Calculated properties

When a sheet of MnFeP2Te6 is calculated with DFT-PBEsol (remark: doubtful), the electronic density of states at the Fermi level N(E$_F$) is 0.565 states/eV per atom, the spin polarization ratio near the Fermi energy is -41.26 % and the maximum spin magnetic moment on a single atom is 3.008 Bohr magnetons.
When Ir$_2$ScY$_4$Mg [#166] is calculated with DFT-PBE, the DOS within ~0.2 eV of E$_F$ is 0.810 states/eV per atom.
We ran Stillinger-Weber (force field) on ordered Hg$_{0.5}$Zn$_{0.5}$S [#156] and found that its lowest Γ-point phonon frequency excluding acoustic modes (imaginary reported as negative) is 29.28 cm⁻¹.
In the lab, FeSO4F (C2/c) shows an ordered moment of 4.32 μB (for Fe, 2 K, neutron powder diffraction). We ran PBE+U on tavorite-type FeSO$_4$F [#15] and found that its maximum spin magnetic moment on a single atom is 4.380 Bohr magnetons.
When ordered Mg$_{0.4}$Cd$_{0.6}$S$_{0.8}$Se$_{0.2}$ [#44] is calculated with rev-vdW-DF2, the conduction-band effective mass is 0.29 m_0.
When CoWP [Pnma] (+2% uniaxial strain along [010]) is calculated with PET-OMat-S (machine-learned potential), the E$_{strained}$ − E$_{unstrained}$ is 3.078 meV atom⁻¹ and the axial stress under uniaxial loading (tensile positive) is 4.093 GPa.
When Ga$_2$Zn$_6$Gd$_3$ [#107] is calculated with PBE+U, the magnetic moment per atom is 1.34 μB/atom.
We ran r2SCAN+D3(BJ) on α-lithium aluminate [#166] (under an applied pressure of 3 GPa) and found that its hole conductivity effective mass (directional harmonic mean) is 1.715 m_0.
When ordered Sn$_{0.25}$Si$_{0.75}$ [#160] (ε$_{biax}$ = +1.5% in the (0001) plane) is calculated with DFT (LDA), the E$_{strained}$ − E$_{unstrained}$ is 5.280 meV atom⁻¹ and the average of the two in-plane principal stresses (tension taken as positive) is 2.417 GPa.
We ran GFN1-xTB (tight binding) on a two-dimensional crystal of MoS$_2$ (molybdenum disulfide) (+1% equibiaxial in-plane strain) and found that its E$_{strained}$ − E$_{unstrained}$ is 2.088 meV atom⁻¹ and its mean in-plane stress (σ$_{xx}$ + σ$_{yy}$)/2 (negative in compression) is 1.053 N/m.
We ran HSE06@PBE on a sheet of WMoO6 (+2% uniaxial strain in its plane, at right angles to a shortest lattice vector) (remark: doubtful) and found that its electron affinity is 6.75 eV.
We ran DFT-PBE on Ta3NbO10 [Pm] and found that its volume is 14.1 A^3/atom.
When PdFeB [#8] is calculated with DFT-PBE, the magnetic moment per atom is 0.79 μB/atom.
We ran revTPSS on cassiterite (tin dioxide) (+1.6% biaxial (001) strain at constant perpendicular cell length) and found that its hole conductivity effective mass (directional harmonic mean) is 1.423 m_0, its E$_{strained}$ − E$_{unstrained}$ is 6.992 meV atom⁻¹ and its average of the two in-plane principal stresses (tension taken as positive) is 5.803 GPa.
We ran DFT-PBEsol on Ta$_3$Si$_3$C$_5$ [#8] and found that its DOS within ~0.4 eV of E$_F$ is 0.185 states/eV per atom.
When GeScSbSe$_4$ [#119] (under uniaxial strain of +1.2% in the [001] direction) is calculated with DFT (LDA), the calculated band-gap energy is 0.00 eV.